Calculated properties

BiMg₅ in No. 189
functional: DFT-HSE06
remark: doubtful: it includes the strain energy of another functional's geometry
ΔEf: -0.03 eV per atom

TiCoSi in P4/nmm, neutral Ti vacancy, 24-atom cell
functional: DFT-r2SCAN
remark: doubtful: the average over energy may be far from the value at the Fermi level itself, and can even change the other way
density of states within about 0.4 eV of the Fermi energy: 0.663 states/eV per atom

CoC₄N₂H₈O₄ in No. 12
functional: MACE-MPA-0+D3(BJ) (machine-learned potential)
volume: 8.7 Å³/atom
measured: volume 8.70 Å³/atom (120 K, diffraction)

Ag₂CaZn₂ in No. 139, neutral vacancy on the Zn sublattice, 25-atom cell, from the pure elements
functional: DFT-HSE06
remark: doubtful: it includes the strain energy of another functional's geometry
E_form: 0.61 eV

BiLuO₃(100) slab in No. 62, 12.2 Å film
functional: DFT-r2SCAN
electron affinity χ: 3.00 eV

Co₃GaSc₂ in No. 194
functional: HISS
magnetization M: 0.65 μB per atom

AsCNbZr(112̄0) slab in No. 164, 5.0 Å film
functional: HSE12s
computed band-gap energy: 0.00 eV

hafnium nitride in No. 194, neutral vacancy on the N sublattice, 36-atom cell, N-rich
functional: DFT-r2SCAN
E_form: 3.92 eV

Hf₃N₄Sr in No. 194, neutral vacancy on the N sublattice (3-fold site), 48-atom cell, from the pure elements
functional: DFT-HSE06
remark: doubtful: it includes the strain energy of another functional's geometry
E_form: 3.90 eV

Co₃ScTi₂ in No. 123
functional: rVV10
volume: 14.1 Å³/atom

BBa₂Ge₂Ir₂ in No. 12, neutral vacancy on the B sublattice, 28-atom cell
functional: DFT-HSE06
density of states within about 0.4 eV of the Fermi energy: 0.257 states/eV per atom

Al₂MgPdPt₂Zr₃(110) slab in No. 38, 3.5 Å film
functional: DFT-HSE06
remark: doubtful: this k-mesh is coarse for a metal
electron affinity χ: 3.63 eV

Cd₂SSe₂Zn in No. 6, neutral vacancy on the Cd sublattice (site 1 of 4), 48-atom cell, from the pure elements
functional: DFT-r2SCAN
E_form: 3.68 eV

CaO₄Ti₂ in No. 63, Ca-site Sc, 1 in 6
functional: MS0
density of states within about 0.4 eV of the Fermi energy: 0.411 states/eV per atom

NbRhPtPd in I-4m2
functional: DFT-HSE06
ΔEf: -0.69 eV per atom

FePd₇ in No. 225
functional: DFT-PBEsol
density of states within about 0.4 eV of the Fermi energy: 1.228 states/eV per atom
spin polarisation of the electronic states near the Fermi level: -31.50 %
maximum local spin moment: 3.392 μB